Benchmark for KBi(NO3)Cl3 (P21/c)

Volume. Calculations give 20.67 Å³/atom with r2SCAN. In the lab it is 20.47 Å³/atom (diffraction).